Computed values

formula; symmetry; case; measured; method; result
L12 AuCu3; Pm-3m; at 4 GPa; AuCu3 (L1_2, Pm-3m) at ambient pressure: a = 3.743 Å (293 K); GGA-PBEsol; "lattice constant a 3.683 angstrom; mass density 12.88 g/cm3; average nearest-neighbor distance 2.605 angstrom; shortest center-to-vertex distance in the Cu coordination polyhedron 2.605 angstrom; d_max from Cu to its first coordination shell 2.605 angstrom; relative volume variation -2.037 %"
cubic BAs; F-43m; -; a = 4.777 Å (cubic, 298 K), density = 5.22 g/cm³ (zincblende, 300 K); GGA-PBEsol; "lattice constant a 4.781 angstrom; mass density 5.212 g/cm3; average nearest-neighbor distance 2.070 angstrom; shortest center-to-vertex distance in the B coordination polyhedron 2.070 angstrom; d_max from B to its first coordination shell 2.070 angstrom"
GaBPSb; P3m1; -; -; GGA-PBEsol; "lattice constant a 3.737 angstrom; lattice parameter c 6.262 angstrom; mass density 5.115 g/cm3; average nearest-neighbor distance 2.146 angstrom"
Nowotny–Juza LiZnAs; -; at 16 GPa; "LiZnAs (zincblende, F-43m) at ambient pressure: density = 4.58 g/cm³; LiZnAs (C1, F-43m) at ambient pressure: a = 5.91 Å"; GGA-PBEsol; "lattice constant a 5.550 angstrom; mass density 5.722 g/cm3; average nearest-neighbor distance 2.403 angstrom; shortest center-to-vertex distance in the Zn coordination polyhedron 2.403 angstrom; d_max from Zn to its first coordination shell 2.403 angstrom; relative volume variation -16.26 %"
L12 TaCo3; Pm-3m; -; a = 3.61 Å (α cP4), density = 12.25 g/cm³ (α, Cu3Au type, X-ray density, metastable phase, X-ray diffraction); r²SCAN; "lattice constant a 3.602 angstrom; mass density 12.71 g/cm3; average nearest-neighbor distance 2.547 angstrom"
NaCl-type SrS; -; at 8 GPa; "SrS (NaCl type, Fm-3m) at ambient pressure: density = 3.7 g/cm³; SrS (rock-salt, Fm-3m) at ambient pressure: a = 6 Å"; GGA-PBEsol; "lattice constant a 5.741 angstrom; mass density 4.202 g/cm3; average nearest-neighbor distance 2.870 angstrom; shortest center-to-vertex distance in the Sr coordination polyhedron 2.870 angstrom; d_max from Sr to its first coordination shell 2.870 angstrom; relative volume variation -11.01 %"
TiNbCN; P4/mmm; -; -; GGA-PBEsol; "lattice constant a 3.082 angstrom; lattice parameter c 4.308 angstrom; mass density 6.767 g/cm3; average nearest-neighbor distance 2.154 angstrom"
ordered AlP0.5Sb0.5; P-4m2; at 1 GPa; -; GGA-PBEsol; "lattice constant a 4.087 angstrom; lattice parameter c 5.795 angstrom; mass density 3.545 g/cm3; average nearest-neighbor distance 2.460 angstrom; shortest center-to-vertex distance in the Al coordination polyhedron 2.412 angstrom; d_max from Al to its first coordination shell 2.606 angstrom"
GeSiC2; R3m; +0.8% biaxial strain in the (0001) plane; -; GGA-PBEsol; "lattice constant a 3.173 angstrom; lattice parameter c 16.13 angstrom; mass density 4.417 g/cm3; average nearest-neighbor distance 1.772 angstrom; shortest center-to-vertex distance in the Ge coordination polyhedron 1.978 angstrom; d_max from Ge to its first coordination shell 1.978 angstrom"
layered LiRhO2; -; -; a = 3.018, c = 14.2 Å (powder); GGA-PBEsol; "lattice constant a 3.049 angstrom; lattice parameter c 13.90 angstrom; mass density 6.310 g/cm3; average nearest-neighbor distance 2.081 angstrom"
brucite MgH2O2; P-3m1; at 1.5 GPa; "MgH2O2 (brucite type, P-3m1) at ambient pressure: a = 3.142 Å; MgH2O2 (brucite, CdI2 type, P-3m1) at ambient pressure: density = 2.368 g/cm³ (299 K, X-ray density)"; r2SCAN+D3(BJ); "lattice constant a 3.102 angstrom; lattice parameter c 4.515 angstrom; mass density 2.574 g/cm3; average nearest-neighbor distance 1.184 angstrom; shortest center-to-vertex distance in the Mg coordination polyhedron 2.069 angstrom; d_max from Mg to its first coordination shell 2.069 angstrom"
In2AlN3; I-4m2; -; -; GGA-PBEsol; "lattice constant a 3.371 angstrom; lattice parameter c 14.39 angstrom; mass density 6.063 g/cm3; average nearest-neighbor distance 2.037 angstrom; shortest center-to-vertex distance in the N coordination polyhedron 1.935 angstrom; d_max from N to its first coordination shell 2.149 angstrom"
gamma-TiCu; P4/nmm; +1% biaxial strain in the (001) plane; "unstrained TiCu (amorphous): density = 6.25 g/cm³; unstrained TiCu (γ, B11, P4/nmm): a = 3.107, c = 5.919 Å"; GGA-PBEsol; "lattice constant a 3.109 angstrom; lattice parameter c 5.771 angstrom; mass density 6.634 g/cm3; average nearest-neighbor distance 2.576 angstrom; shortest center-to-vertex distance in the Ti coordination polyhedron 2.611 angstrom; d_max from Ti to its first coordination shell 3.109 angstrom"
CuAu-ordered InGaP2; P-4m2; +1.5% biaxial strain in the (001) plane; -; GGA-PBEsol; "lattice constant a 4.046 angstrom; lattice parameter c 5.599 angstrom; mass density 4.466 g/cm3; average nearest-neighbor distance 2.428 angstrom; shortest center-to-vertex distance in the Ga coordination polyhedron 2.395 angstrom; d_max from Ga to its first coordination shell 2.395 angstrom"
T2-MgAl2C2; -; +0.8% biaxial strain in the (11-20) plane; unstrained MgAl2C2 (P-3m1): a = 3.377, c = 5.807 Å (single crystal, single-crystal X-ray diffraction); GGA-PBEsol; "lattice constant a 3.392 angstrom; lattice parameter c 5.818 angstrom; mass density 2.946 g/cm3; average nearest-neighbor distance 2.105 angstrom; shortest center-to-vertex distance in the C coordination polyhedron 2.006 angstrom; d_max from C to its first coordination shell 2.209 angstrom"
B1 HfN; -; at 4.5 GPa; "HfN (Fm-3m) at ambient pressure: density = 13.8 g/cm³; HfN (cubic, Fm-3m) at ambient pressure: a = 4.526 Å"; GGA-PBEsol; "lattice constant a 4.479 angstrom; mass density 14.23 g/cm3; average nearest-neighbor distance 2.239 angstrom; shortest center-to-vertex distance in the Hf coordination polyhedron 2.239 angstrom; d_max from Hf to its first coordination shell 2.239 angstrom; relative volume variation -1.521 %"
rhombohedral Sb; R-3m; at 1 GPa; "Sb (A7, R-3m) at ambient pressure: density = 6.62 g/cm³; Sb (R-3m) at ambient pressure: a = 4.31, c = 11.279 Å (powder, 298 K)"; GGA-PBEsol; "lattice constant a 4.302 angstrom; lattice parameter c 10.94 angstrom; mass density 6.916 g/cm3; average nearest-neighbor distance 2.917 angstrom; shortest center-to-vertex distance in the Sb coordination polyhedron 2.917 angstrom; d_max from Sb to its first coordination shell 2.917 angstrom"
Hf2Ge; I4/mcm; -2.4% biaxial strain in the (001) plane; unstrained Hf2Ge (I4/mcm): a = 6.595 Å (polycrystal, powder X-ray diffraction); GGA-PBEsol; "lattice constant a 6.398 angstrom; lattice parameter c 5.325 angstrom; mass density 13.09 g/cm3; average nearest-neighbor distance 2.727 angstrom; shortest center-to-vertex distance in the Ge coordination polyhedron 2.663 angstrom; d_max from Ge to its first coordination shell 2.760 angstrom"
Tc; Fm-3m; -; Tc (P63/mmc): density = 11.5 g/cm³ (at STP); GGA-PBEsol; "lattice constant a 3.829 angstrom; mass density 11.58 g/cm3; average nearest-neighbor distance 2.708 angstrom"
NbWMo2; Fm-3m; -; -; GGA-PBEsol; "lattice constant a 6.333 angstrom; mass density 12.26 g/cm3; average nearest-neighbor distance 2.742 angstrom"
CaZn2Sb2; P-3m1; at 0.5 GPa; CaZn2Sb2 (P-3m1) at ambient pressure: a = 4.441 Å; r²SCAN; "lattice constant a 4.428 angstrom; lattice parameter c 7.431 angstrom; mass density 5.452 g/cm3; average nearest-neighbor distance 2.786 angstrom; shortest center-to-vertex distance in the Ca coordination polyhedron 3.197 angstrom; d_max from Ca to its first coordination shell 3.197 angstrom"
layered hexagonal MgMoN2; -; at 12 GPa; MgMoN2 (P63/mmc) at ambient pressure: a = 2.911, c = 10.55 Å (298 K, diffraction); GGA-PBEsol; "lattice constant a 2.862 angstrom; lattice parameter c 10.34 angstrom; mass density 6.715 g/cm3; average nearest-neighbor distance 2.092 angstrom; shortest center-to-vertex distance in the Mg coordination polyhedron 2.108 angstrom; d_max from Mg to its first coordination shell 2.108 angstrom"
α-quartz SiO2; P3_121; +3% biaxial strain in the (0001) plane; "unstrained SiO2 (quartz, P3121): a = 4.913, c = 5.405 Å (298 K); unstrained SiO2 (β-quartz (low-temperature, trigonal), P3121): density = 2.65 g/cm³ (298 K)"; GGA-PBEsol; "lattice constant a 5.107 angstrom; lattice parameter c 5.436 angstrom; mass density 2.438 g/cm3; average nearest-neighbor distance 1.622 angstrom; shortest center-to-vertex distance in the O coordination polyhedron 1.622 angstrom; d_max from O to its first coordination shell 1.623 angstrom"
Ag; Fm-3m; at 1.5 GPa; "Ag (Fm-3m) at ambient pressure: a = 4.086 Å (99.999% purity); Ag (cubic close-packed, Fm-3m) at ambient pressure: density = 10.5 g/cm³"; GGA-PBEsol; "lattice constant a 4.036 angstrom; mass density 10.90 g/cm3; average nearest-neighbor distance 2.854 angstrom; shortest center-to-vertex distance in the Ag coordination polyhedron 2.854 angstrom; d_max from Ag to its first coordination shell 2.854 angstrom; relative volume variation -1.206 %"
D022 TiAl3; I4/mmm; +1.5% biaxial strain in the (001) plane; "unstrained TiAl3 (D0_22, I4/mmm): a = 3.846, c = 8.594 Å; unstrained TiAl3 (I4/mmm): density = 3.4 g/cm³"; GGA-PBEsol; "lattice constant a 3.872 angstrom; lattice parameter c 8.503 angstrom; mass density 3.356 g/cm3; average nearest-neighbor distance 2.738 angstrom; shortest center-to-vertex distance in the Al coordination polyhedron 2.738 angstrom; d_max from Al to its first coordination shell 2.875 angstrom"
zircon-type YAsO4; -; -; a = 7.046, c = 6.289 Å (single crystal, single-crystal X-ray diffraction), density = 4.85 g/cm³ (chernovite (zircon type)); GGA-PBEsol; "lattice constant a 7.064 angstrom; lattice parameter c 6.298 angstrom; mass density 4.815 g/cm3; average nearest-neighbor distance 1.805 angstrom"
A15 Nb3Sn; -; -; a = 5.29 Å (powder, 288 K, pulverized single crystal, X-ray diffraction), density = 8.95 g/cm³ (Cr3Si type); GGA-PBEsol; "lattice constant a 5.255 angstrom; mass density 9.093 g/cm3; average nearest-neighbor distance 2.705 angstrom; mean separation ⟨d⟩ between tin and its 12 closest neighbors 2.938 angstrom"
InTe; Fm-3m; at 2 GPa; "InTe (NaCl type, Fm-3m): a = 6.16 Å (made at high pressure and temperature); InTe (tetragonal, I4/mcm) at ambient pressure: density = 6.29 g/cm³"; GGA-PBEsol; "lattice constant a 6.082 angstrom; mass density 7.159 g/cm3; average nearest-neighbor distance 3.041 angstrom; shortest center-to-vertex distance in the In coordination polyhedron 3.041 angstrom; d_max from In to its first coordination shell 3.041 angstrom; relative volume variation -3.640 %"
γ-TiAl; -; at 8 GPa; "TiAl (tetragonal P4/mmm): a = 2.831, c = 4.067 Å (phase in multiphase Ta-doped Ti-Al alloy, XRD Rietveld refinement); TiAl (γ, tetragonal, P4/mmm) at ambient pressure: density = 3.84 g/cm³"; GGA-PBEsol; "lattice constant a 2.740 angstrom; lattice parameter c 3.959 angstrom; mass density 4.181 g/cm3; average nearest-neighbor distance 2.740 angstrom; shortest center-to-vertex distance in the Al coordination polyhedron 2.740 angstrom; d_max from Al to its first coordination shell 2.770 angstrom"
B2 ScCu; Pm-3m; -; a = 3.257 Å (experimental lattice constant quoted from earlier work); GGA-PBEsol; "lattice constant a 3.213 angstrom; mass density 5.433 g/cm3; average nearest-neighbor distance 2.782 angstrom; mean separation ⟨d⟩ between scandium and its 8 closest neighbors 2.782 angstrom"
alpha-CsCl; Pm-3m; -; a = 4.11 Å (CsCl type), density = 3.99 g/cm³ (CsCl structure, 295 K); GGA-PBEsol; "lattice constant a 4.071 angstrom; mass density 4.143 g/cm3; average nearest-neighbor distance 3.526 angstrom; shortest center-to-vertex distance in the Cl coordination polyhedron 3.526 angstrom; d_max from Cl to its first coordination shell 3.526 angstrom"
ordered RuGe0.5Si0.5; P4/mmm; -; -; GGA-PBEsol; "lattice constant a 2.952 angstrom; lattice parameter c 5.929 angstrom; mass density 9.734 g/cm3; average nearest-neighbor distance 2.546 angstrom"